ScCu2 (I4/mmm): theory against experiment

Melting point: calculated: PBEsol 1099 K | experiment: 1263 K